DFT results

r2SCAN+D3(BJ) gives Cs2UO4 (I4/mmm) a lowest optical phonon at the zone centre (negative if imaginary) of 68.81 cm⁻¹, a mean electronic relative permittivity of 3.842, a long-wavelength refractive index (mean over directions) of 1.960 and a birefringence (extraordinary less ordinary index) of -0.197. PET-OMat-S (machine-learned potential) gives YMnPdGe2 (I-4m2) an elastic constant C44 of 47.09 GPa, a Poisson's ratio (Hill average) of 0.313, a longitudinal speed of sound in a polycrystal of 4.547 km/s, a transverse speed of sound in a polycrystal of 2.373 km/s and an elastic Debye temperature of 300.4 K. SevenNet-0 (machine-learned potential) gives BaBiSe2F (P4/nmm) (+1.5% uniaxial strain along [110]) a volume of 28 Å³ per atom. WC predicts that BaPbGe2O6 (Fm-3m) has a longitudinal speed of sound in a polycrystal of 6.290 km/s, a transverse speed of sound in a polycrystal of 3.767 km/s and an elastic Debye temperature of 546.2 K. DFT (PBEsol) predicts that In2ZnSiO4 (C2/m) (biaxially strained by +4.5% in the (001) plane) has a volume of 13 Å³ per atom. r2SCAN+rVV10 predicts that Pd2Se3 (R-3m) (pressurized to 2 GPa) has a density of states within about 0.2 eV of the Fermi level of 0.510 states/eV per atom. DFT (PBEsol) predicts that Ca2LaPt2PdPb3 (Amm2) has a density of states within about 0.2 eV of the Fermi level of 0.557 states/eV per atom. MVS gives MoO3-II (P21/m) (-3% uniaxial strain along [100]) a calculated smallest direct gap of 2.623 eV. Measurements on MoO3 (orthorhombic alpha-MoO3, Pnma) find a smallest direct gap of 3.2 eV (nanostructure, diffuse reflectance spectroscopy). r2SCAN meta-GGA predicts that MgIr2S6 (Cmmm) has a formation energy of -0.4 eV per atom. r2SCAN meta-GGA predicts that Cd2Hg3S5 (R3m) (uniaxial strain ε = -2.4% along [1-100]) has an energy relative to the unstrained cell of 2.118 meV/atom and a uniaxial stress, positive in tension of -1.008 GPa. PET-OMat-S (machine-learned potential) gives CeCo3B2 (P6/mmm) (biaxially strained by +1% in the (0001) plane) an energy relative to the unstrained cell of 1.928 meV/atom and a mean in-plane stress, positive in tension of 2.651 GPa. HSE06 hybrid DFT predicts that NiIr2Si2 (P-3m1) (constrained to the RuIr2Si2 lattice) has a density of states within about 0.2 eV of the Fermi level of 0.437 states/eV per atom. HSE12s gives Hf4TiMo (Amm2) a calculated band gap of 0.0 eV. SCAN+rVV10 predicts that SnGeSe2 (C2) has a volume of 25 Å³ per atom. vdW-DF-C09 predicts that Cd4Mg3ZnS2Te6 (Cm) ([010]–[100] shear strain: +4.5%) has a hole mass (harmonic mean over directions) of 0.308 m_e. r2SCAN meta-GGA predicts that RhSn2 (Cmce) (+2% biaxial strain in the (010) plane) has a volume of 21 Å³ per atom. In the lab, unstrained RhSn2 (I4/mcm) shows a volume of 19.25 Å³/atom (diffraction). MACE-MPA-0 (machine-learned potential) gives CuAl3P2Se2 (P-4m2) a formation energy of -0.6 eV per atom. DFT (PBEsol) predicts that ScNbO4 (Cmmm) (-0.8% uniaxial strain along [100]) has a lattice constant a of 6.594 Å, a lattice constant b of 6.831 Å, a lattice constant c of 3.119 Å, a density of 4.772 g/cm³, a mean distance to the nearest neighbour of 1.986 Å and a shortest distance from O to its first shell of neighbours of 1.940 Å. PET-OMat-S (machine-learned potential) predicts that Y2Pt4InGa (P-3m1) has an elastic constant C44 of 42.20 GPa, a Poisson's ratio (Hill average) of 0.346, a longitudinal speed of sound in a polycrystal of 3.833 km/s, a transverse speed of sound in a polycrystal of 1.859 km/s and an elastic Debye temperature of 229.6 K. WC predicts that CVMo (P3m1) has a density of states within about 0.2 eV of the Fermi level of 0.551 states/eV per atom. MACE-MPA-0 (machine-learned potential) gives Ni3CuSn3 (Cm) a formation energy of -0.1 eV per atom. DFT (PBEsol) predicts that PtPd2Al (P4/mmm) (remark: without LO-TO splitting) has a highest zone-center phonon of 240 cm⁻¹. r2SCAN meta-GGA predicts that NaReF6 (R-3m) has a volume of 13 Å³ per atom. MACE-MPA-0 (machine-learned potential) predicts that Li4ZnP2 (R-3m) has a shear modulus (Hill average) of 15.29 GPa, a Young's modulus (Hill average) of 40.15 GPa, an elastic constant C11 of 72.65 GPa, an elastic constant C12 of 20.48 GPa, an elastic constant C13 of 10.20 GPa and an elastic constant C33 of 95.92 GPa. r2SCAN meta-GGA predicts that Ba2TlPCl2 (P-6m2) (uniaxial strain ε = -1.5% along [1-100]) has a lattice constant a of 4.455 Å, a lattice constant c of 11.97 Å, a density of 4.638 g/cm³, a mean distance to the nearest neighbour of 3.197 Å, a shortest distance from P to its first shell of neighbours of 3.149 Å and a longest distance from P to its first shell of neighbours of 3.157 Å. r2SCAN+D3(BJ) gives Nb2Re2S7Te (Pm) a volume of 19 Å³ per atom. r2SCAN+D3(BJ)-ATM+SOC predicts that C14H24Si2 (C2/m) (remark: doubtful) has an electron effective mass of 2.41 electron masses. evGW0@r2SCAN gives La4NiO8 (Cmmm) a calculated smallest direct gap of 2.771 eV. HSE06 hybrid DFT gives IrAg (Pm-3m) a density of states within about 0.2 eV of the Fermi level of 1.468 states/eV per atom and a mean Fermi velocity of 4.012 10⁵ m/s. r2SCAN meta-GGA gives InAl4As4Sb (I-4m2) (pressurized to 8 GPa) a median energy of the optical transitions of 4.782 eV. r2SCAN meta-GGA gives AuNi8CuSn2 (P3m1) a volume of 13 Å³ per atom. r2SCAN meta-GGA gives Ti2Si2MoC5 (P3m1) (P3m1 order with 12% unlike pairs) a volume of 12 Å³ per atom.